HfMoSi2C4 [P3m1] was studied in PBEsol (remark: without LO-TO splitting), where its highest phonon wavenumber at q = 0 (without LO–TO splitting) equals 796 cm-1. LiNbRhTl [F-43m, cubic] was studied in PBEsol (remark: without LO-TO splitting), where its highest phonon wavenumber at q = 0 (without LO–TO splitting) equals 395 cm-1. MnFe2Pt2Co5 [P4/mmm, tetragonal] was studied in MACE-MPA-0 (machine-learned potential) (remark: without LO-TO splitting), where its highest phonon wavenumber at q = 0 (without LO–TO splitting) equals 232 cm-1. C6H3F3 [C2/c] (at 1.5 GPa) was studied in HSE06+D3(BJ) (remark: without LO-TO splitting), where its highest phonon wavenumber at q = 0 (without LO–TO splitting) equals 3281 cm-1. Within PET-MAD-S 1.6 (machine-learned potential), Mg4Au3Sb [I4/mmm, tetragonal] (remark: doubtful: it relaxed to a cell whose proportions differ from the given one's by over 8%; without LO-TO splitting) is found to have a highest phonon wavenumber at q = 0 (without LO–TO splitting) of 242 cm-1. U2Hf [P6/mmm, hexagonal] was studied in PBEsol (remark: without LO-TO splitting), where its highest phonon wavenumber at q = 0 (without LO–TO splitting) equals 145 cm-1. C4H12F4O2S2Sn2 [P-1, triclinic] (at p = 6 GPa) was studied in rVV10 (remark: without LO-TO splitting), where its highest phonon wavenumber at q = 0 (without LO–TO splitting) equals 3153 cm-1. Hf2NbTe6 [C2/m, monoclinic] was studied in rVV10 (remark: without LO-TO splitting), where its highest phonon wavenumber at q = 0 (without LO–TO splitting) equals 204 cm-1. trigonal tellurium was studied in r2SCAN (remark: without LO-TO splitting), where its highest phonon wavenumber at q = 0 (without LO–TO splitting) equals 142 cm-1. In the lab, it shows a highest zone-centre phonon of 140 cm⁻¹ (trigonal, 300 K, Raman scattering). Within SevenNet-0 (machine-learned potential), Ba2SiS4 (barium thiosilicate) [Ama2, orthorhombic] (remark: without LO-TO splitting) is found to have a highest phonon wavenumber at q = 0 (without LO–TO splitting) of 479 cm-1. BaNbAs2 [R-3m, rhombohedral] was studied in PET-OMAD-S (machine-learned potential) (remark: without LO-TO splitting), where its highest phonon wavenumber at q = 0 (without LO–TO splitting) equals 225 cm-1. Within LDA, PbSnGePAs [P1] (remark: without LO-TO splitting) is found to have a highest phonon wavenumber at q = 0 (without LO–TO splitting) of 304 cm-1. CaPdGe [P21/c, monoclinic] was studied in r2SCAN (remark: without LO-TO splitting), where its highest phonon wavenumber at q = 0 (without LO–TO splitting) equals 248 cm-1. InPS3 [Immm, orthorhombic] was studied in PBEsol (remark: without LO-TO splitting), where its highest phonon wavenumber at q = 0 (without LO–TO splitting) equals 623 cm-1. Ca5PdAg4 [P4/mmm, tetragonal] was studied in PET-OMAD-S (machine-learned potential) (remark: without LO-TO splitting), where its highest phonon wavenumber at q = 0 (without LO–TO splitting) equals 217 cm-1. Within PBEsol, Ta3Ru3GeSi2 [P-62m, hexagonal] (remark: without LO-TO splitting) is found to have a highest phonon wavenumber at q = 0 (without LO–TO splitting) of 414 cm-1.